Computed values

| compound | space group | system | theory | remark | result | expt. |
|---|---|---|---|---|---|---|
| GeSi2N4 | P21/m | - | GFN1-xTB (tight binding) | - | electron band mass 0.98 mₑ | - |
| ordered WS1.5Se0.5 | P-3m1 | ordered P-3m1 structure with 20% unlike-atom pairs | PBE+D3(BJ) | - | ΔE_f -0.8 eV atom⁻¹ | - |
| MgCdCu2O4 | P4mm | - | rev-vdW-DF2 | - | mean atomic volume 13 Å^3/atom | - |
| Pb2BiNbO6 | Amm2 | - | MACE-MPA-0 (machine-learned potential) | - | mean atomic volume 18 Å^3/atom | - |
| AuAl | Fd-3m | using the LiAl cell parameters | DFT-LDA | - | DOS within ~0.2 eV of E_F 0.531 states/eV per atom; average Fermi velocity 7.532 10⁵ m/s | - |
| Fe6PtNi | P4/mmm | -1.5% [110] uniaxial strain | PET-OMat-S (machine-learned potential) | doubtful: it relaxed to a cell whose proportions differ from the given one's by over 8% | strain energy E_s 0.765 meV/atom; uniaxial stress (+ tensile, − compressive) -1.404 GPa | - |
| RuCuAl4 | P4/mmm | under biaxial strain of -1.5% in the (110) plane | PET-OMAD-S (machine-learned potential) | - | mean atomic volume 16 Å^3/atom | - |
| YSc2InN4 | P2/m | - | PET-MAD-S 1.6 (machine-learned potential) | without LO-TO splitting | highest-frequency Γ mode without LO–TO splitting 620 cm⁻¹ | - |
| Mg2ZnCl6 | - | 2D slab | DFT (PBE) | - | ionization potential 8.0 eV | - |
| BaSrTi2O6 | R3m | - | DFT (PBEsol) | - | cell parameter a 5.570 Å; unit-cell edge length c 13.68 Å; calculated density 5.650 g/cm^3; mean NN distance 2.057 Å | - |
| Mo4SSe7 | P3m1 | - | PBE+D3(BJ) | - | mean atomic volume 19 Å^3/atom | - |
| NaNO2 | Imm2 | +0.8% [001] uniaxial strain | DFT (PBEsol) | - | strain energy E_s 0.036 meV/atom; uniaxial stress (+ tensile, − compressive) 0.463 GPa | - |
| ilmenite-type ZnSnO3 | - | under biaxial strain of +1.5% in the (0001) plane | DFT (PBEsol) | - | calculated smallest valence-to-conduction band gap at the same k-point 1.344 eV | unstrained ZnSnO3 (R-3): optical gap = 3.7 eV (at an unstated temperature, by optical absorption) |
| CoGe | R-3m | under biaxial strain of -0.5% in the (11-20) plane | DFT (PBEsol) | - | total magnetic moment per atom 0.1 Bohr magnetons per atom | - |
| C15 LaNi2 | - | under biaxial strain of -4.5% in the (001) plane | r2SCAN meta-GGA | - | mean atomic volume 16 Å^3/atom | unstrained LaNi2 (Fd-3m): volume = 16.29 Å³/atom (diffraction) |
| SrCaHf2O6 | P4/mmm | - | DFT (PBE) | doubtful: it includes the strain energy of another functional's geometry | ΔE_f -3.4 eV atom⁻¹ | - |